{"compound": "Ga3AlN4", "space_group": "#121", "method": "DD-RSH-CAM", "computed band gap [eV]": 4.09, "measured": "Ga3AlN4 (alloy, P63mc): band gap = 3.95 eV (film, 106 nm, 300 K, spectroscopic ellipsometry)"}
{"compound": "TiMo6Ga", "space_group": "#38", "method": "DFT (PBEsol)", "mean atomic volume [Å3/atom]": 15.2}
{"compound": "TiNbRu3Ga", "space_group": "#38", "method": "HSEsol", "mean atomic volume [Å3/atom]": 14.1}
{"compound": "ZrVW", "space_group": "Imma", "method": "PBEsol+DMFT", "long-time d-shell moment in the paramagnet (maximum over sites) [μB]": 0.278, "maximum instantaneous local moment of a d shell [μB]": 1.887, "QP mass enhancement": 1.157}
{"compound": "InGa3P2Sb2", "space_group": "Pm", "system": "-1.5% uniaxial strain along [100]", "method": "SevenNet-l3i5 (machine-learned potential)", "softest optical mode frequency at q = 0 (negative if unstable) [1/cm]": 38.81}
{"compound": "Sn2GeSi", "space_group": "#160", "method": "DFT-LDA", "softest optical mode frequency at q = 0 (negative if unstable) [1/cm]": 45.35}
{"compound": "CdMgSSe", "space_group": "#156", "method": "DFT (PBEsol)", "remark": "doubtful", "static relative permittivity": 8.5}
{"compound": "Be4IrGa", "space_group": "#216", "method": "MS0", "mean atomic volume [Å3/atom]": 9.5}
{"compound": "GeSiCSn", "space_group": "#9", "system": "external pressure of 2.5 GPa", "method": "PET-MAD-S 1.6+D3(BJ) (machine-learned potential)", "softest optical mode frequency at q = 0 (negative if unstable) [1/cm]": 105.8}
{"compound": "Ti2FeIr2PdAl2", "space_group": "#115", "system": "(001) in-plane biaxial strain of +2%, no out-of-plane cell relaxation", "method": "AM05", "electronic DOS in a window of about ±0.2 eV centered on the Fermi energy [states/eV per atom]": 0.540, "spin polarization P close to the Fermi level [%]": 38.44, "largest local magnetic moment (spin contribution) [μB]": 0.877}
{"compound": "Ag2CaSnCl6", "space_group": "#146", "method": "MACE-MPA-0 (machine-learned potential)", "G_VRH [GPa]": 6.42, "E_Hill [GPa]": 18.05, "elastic stiffness c11 [GPa]": 43.36, "elastic stiffness c12 [GPa]": 28.00, "elastic stiffness c13 [GPa]": 26.60, "elastic stiffness c33 [GPa]": 40.19}
{"compound": "BaCaAu2Bi2", "space_group": "#164", "system": "lattice fixed to that of BaCaAu2Sb2", "method": "r2SCAN meta-GGA", "average nearest-neighbor distance ⟨d_NN⟩ [Å]": 2.964, "average distance from the Bi site to its 3 nearest neighbors [Å]": 2.755}
{"compound": "NbMo2Si6", "space_group": "C222", "method": "sX-LDA", "electronic DOS in a window of about ±0.2 eV centered on the Fermi energy [states/eV per atom]": 0.245}
{"compound": "Ti4Pt4SnSi3", "space_group": "#215", "method": "r2SCAN meta-GGA", "direction-averaged hole mass m_h (harmonic mean) [m0]": 0.685, "G_VRH [GPa]": 73.71, "E_Hill [GPa]": 193.5, "highest zone-center phonon frequency of the computed cell [1/cm]": 357.1, "excess enthalpy over a mechanical mixture of F-43m TiPtSn and F-43m TiPtSi [meV per atom]": 22.13, "VRH Poisson's ratio": 0.312}
{"compound": "Nb2Al", "space_group": "#139", "method": "r2SCAN+SOC", "electronic DOS in a window of about ±0.2 eV centered on the Fermi energy [states/eV per atom]": 1.020, "avg. Fermi velocity v_F [10⁵ m/s]": 2.807}
{"compound": "Zr2PtNiGe2", "space_group": "#115", "system": "lattice fixed to that of Ti2PtNiGe2", "method": "optB88-vdW", "computed band gap [eV]": 0.37}